According to DFT-PBE, Ta$_{3}$VS$_{10}$ (#25) (pressurized to 2 GPa) has an atomic volume of 22 Å3/atom.
At the DFT-PBEsol level, Zn$_{2}$Ag$_{2}$AlAs (#99) shows an atomic volume of 17 Å3/atom.
According to PBE+U, Eu$_{2}$Au$_{2}$Cd (#127) has an atomic volume of 28 Å3/atom.
According to DFT (LDA), GeTa$_{2}$C$_{2}$Sn (#156) (+1% (0001) biaxial strain) has an atomic volume of 17 Å3/atom.
According to DFT-PBE, BaSrZr$_{2}$O$_{6}$ (#123) has an atomic volume of 15 Å3/atom.
According to PET-OMat-S (machine-learned potential), Fe$_{3}$Co$_{10}$Pt (#156) (+2% (0001) biaxial strain) has an atomic volume of 12 Å3/atom.
At the PET-MAD-S 1.6 (machine-learned potential) level, Nb$_{2}$VN$_{3}$ (#164) (pressurized to 6 GPa) shows an atomic volume of 10 Å3/atom.
At the PBE+D3(BJ) level, MoReS$_{2}$Te$_{2}$ (#187) shows an atomic volume of 20 Å3/atom.
At the DFT (LDA) level, MgScLuO$_{4}$ (#107) shows an atomic volume of 11 Å3/atom.
According to DFT-PBEsol, IrCo (R-3m) (-1.6% biaxial strain in the (11-20) plane) has an atomic volume of 12 Å3/atom.
At the DFT-PBEsol level, M-YTaO4 (C2/c) shows an atomic volume of 12 Å3/atom. In experiments on YTaO4 (P2/c), the volume is 12.21 Å³/atom (diffraction).
At the SevenNet-l3i5 (machine-learned potential) level, KNaMgF4 (I4mm) (-2.4% biaxial strain in the (001) plane) shows an atomic volume of 14 Å3/atom.
At the DFT-r2SCAN level, tetra-auricupride (AuCu) shows an atomic volume of 15 Å3/atom. In experiments on it, the volume is 14.39 Å³/atom (diffraction).
At the PW91 level, RuCoAl$_{2}$ (#225) shows an atomic volume of 13 Å3/atom.
At the PET-MAD-S 1.6 (machine-learned potential) level, GeSi$_{2}$ (#8) shows an atomic volume of 21 Å3/atom.
According to SevenNet-0 (machine-learned potential), Cd2Hg2SeTe3 (Pmm2) has an atomic volume of 35 Å3/atom.
According to MACE-MPA-0 (machine-learned potential), Sr$_{2}$ZrFeO$_{6}$ (#225) (ε_[110] = +1.6%, uniaxial) has an atomic volume of 13 Å3/atom.
At the DFT-r2SCAN level, MoTiIrAl$_{6}$ (#3) (pressurized to 7.5 GPa) shows an atomic volume of 14 Å3/atom.
At the SevenNet-l3i5 (machine-learned potential) level, Hf$_{4}$Sn$_{2}$SiGeO$_{16}$ (#115) (ε_[110] = +1.6%, uniaxial) shows an atomic volume of 12 Å3/atom.
At the PBE+D3(BJ) level, alpha-stannous oxide (-2.25% (001) biaxial strain) shows an atomic volume of 17 Å3/atom. Experimentally, unstrained SnO (P4/nmm) has a volume of 17.46 Å³/atom (diffraction).
At the PET-MAD-S 1.6 (machine-learned potential) level, In$_{3}$Al$_{3}$As$_{2}$Sb$_{4}$ (#156) shows an atomic volume of 30 Å3/atom.
At the DFT-PBE level, wurtzite zinc sulphide shows an atomic volume of 20 Å3/atom. In the lab, it shows a volume of 19.81 Å³/atom (diffraction).
At the GFN1-xTB (tight binding) level, Ga$_{2}$AlPAs$_{2}$ (#5) (+1.5% (001) biaxial strain) shows an atomic volume of 23 Å3/atom.
At the DFT-PBE level, WMo7N8 (Cm) (-3% biaxial strain in the (010) plane) shows an atomic volume of 10 Å3/atom.